## SnLa2TiO6 in R-3, No. 148
r²SCAN0 results
computed band gap: 3.17 eV

## MgAg3 in P6_3/mmc, No. 194, using the MgCd3 cell parameters
PBE results
lowest optical phonon at the zone centre (negative if imaginary): 43.48 cm⁻¹

## C15 CaPd2 in Fd-3m, No. 227, under 12 GPa pressure
MACE-MPA-0 (machine-learned potential) results
volume: 17.4 Å³/atom

## Hf3TiN4 in R-3m, +3% biaxial strain in the (0001) plane, other dimensions held
PET-MAD-S 1.6 (machine-learned potential) results
energy relative to the unstrained cell: 30.44 meV/atom
mean in-plane stress, positive in tension: 13.65 GPa

## MoSSe in P63mc
GFN1-xTB (tight binding) results
remark: doubtful: it relaxed to a cell whose proportions differ from the given one's by over 8%; without LO-TO splitting
highest zone-center phonon frequency: 365 cm-1
expt.: MoSSe (Janus 2H-type monolayer, P3m1): highest zone-centre phonon = 441 cm⁻¹ (monolayer, 298 K, Raman)

## cuprite (copper(I) oxide), +1.2% isotropic strain within the (110) plane
rigid-ion Morse (force field) results
volume: 13.0 Å³/atom
expt.: unstrained Cu2O (Pn-3m): volume = 12.96 Å³/atom (diffraction)

## KSbF6 in P42/mcm, at 2.5 GPa
PBEsol results
remark: doubtful
hole mass (harmonic mean over directions): 5.385 m_e

## tetragonal lanthanum niobate, +2% isotropic strain within the (001) plane
PET-OMAD-S (machine-learned potential) results
volume: 14.4 Å³/atom
expt.: unstrained LaNbO4 (C2/c): volume = 13.85 Å³/atom (diffraction)

## SrIn2Ag in P4/mmm, No. 123
PBE results
volume: 26.8 Å³/atom

## Ni (nickel) in I4/mmm, No. 139
WC results
net magnetic moment: 0.58 μB/atom
expt.: Ni (Fm-3m): saturation moment per atom = 0.62 μB (experimental value quoted from the CRC Handbook)

## Mg3Zn2Cd3Te8 in Pm, No. 6
rSCAN results
mean electron effective mass: 0.13 m_e

## In7AlP3Sb5 in P3m1, +2.4% biaxial strain in the (0001) plane, other dimensions held
vdW-DF2 results
energy relative to the unstrained cell: 9.521 meV/atom
mean in-plane stress, positive in tension: 1.679 GPa

## Sn2HfGeN4 in Cm, No. 8
LAK results
mean electron effective mass: 0.52 m_e

## Hf2GeNbO8 in Pmm2, No. 25
PBE+U results
remark: doubtful
density of states within about 0.4 eV of the Fermi level: 0.202 states/eV per atom

## ordered In0.5Ga0.5N in P3m1, No. 156
LDA results
volume: 13.2 Å³/atom

## PbSnO3 (lead metastannate) in P4mm, No. 99
PBE results
remark: doubtful
density: 8.763 g/cm³
mean distance to the nearest neighbour: 2.156 Å
lattice constant c: 4.174 Å
mean distance from the Sn site to its 6 nearest neighbours: 2.079 Å
expt.: PbSnO3 (phase not stated): density = 8.1 g/cm³